When K2LiAuO2 in P4/mmm is calculated with r2SCAN+rVV10, the total magnetic moment per atom is 0.00 μB per atom.

We ran r²SCAN on SrZnSn in P-6m2 and found that its total magnetic moment per atom is 0.00 μB per atom.

When Os3Al4Si in P4/mmm is calculated with r²SCAN, the total magnetic moment per atom is 0.00 μB per atom.

When TlGaF6 in R-3 is calculated with r²SCAN, the total magnetic moment per atom is 0.00 μB per atom.

When copper(II) perrhenate in C2/m is calculated with r2SCAN+rVV10, the total magnetic moment per atom is 0.00 μB per atom. As measured, it has a saturation moment per atom of 0.09091 μB (powder, 2 K, VSM M-H curve to 9 T).

When Na4TlCl5 in Cmcm is calculated with r2SCAN+rVV10, the total magnetic moment per atom is 0.00 μB per atom.

When V2BeB2 in Immm is calculated with r²SCAN, the total magnetic moment per atom is 0.00 μB per atom.

When MnFe2F6 in P4_2/mnm is calculated with r2SCAN+U, the total magnetic moment per atom is 0.00 μB per atom.

We ran r2SCAN+rVV10 on Zn2GeTe4 in I-42m and found that its total magnetic moment per atom is 0.00 μB per atom.

We ran HSEsol on cesium lead bromide in C2/m and found that its total magnetic moment per atom is 0.00 μB per atom.

We ran r²SCAN on Mn2Ni2Ga in I4mm (remark: the magnetic order is undecided) and found that its total magnetic moment per atom is 1.79 μB per atom.

We ran r²SCAN on double perovskite La2CoFeO6 in R-3 and found that its total magnetic moment per atom is 0.50 μB per atom.

When Li6Mg4O7 in R-3m is calculated with r²SCAN, the total magnetic moment per atom is 0.00 μB per atom.

When La2Ir2In in Cmmm is calculated with r²SCAN, the total magnetic moment per atom is 0.00 μB per atom.

We ran r²SCAN on Ba2MnS3 in C222_1 and found that its total magnetic moment per atom is 0.00 μB per atom.

We ran r²SCAN on Y2Co15Cu2 in C2 and found that its total magnetic moment per atom is 1.32 μB per atom.

We ran PBE on 1T-Li2MnO2 and found that its total magnetic moment per atom is 0.00 μB per atom.

When Bi2Sb4Te7Se2 in P-3m1 is calculated with r2SCAN+D4, the total magnetic moment per atom is 0.00 μB per atom.

When Ba2PI in R-3m is calculated with HSEsol, the total magnetic moment per atom is 0.00 μB per atom.

When ThPdSn in P6_3mc is calculated with r²SCAN, the total magnetic moment per atom is 0.00 μB per atom.

When O1-nickel dioxide is calculated with r2SCAN+U, the total magnetic moment per atom is 0.00 μB per atom.

When Th3Au4 in R-3 is calculated with r²SCAN, the total magnetic moment per atom is 0.00 μB per atom.

We ran r2SCAN+rVV10 on KAg3Te2 in P321 and found that its total magnetic moment per atom is 0.00 μB per atom.

We ran r²SCAN on SrAg4Sb2 in R-3m and found that its total magnetic moment per atom is 0.00 μB per atom.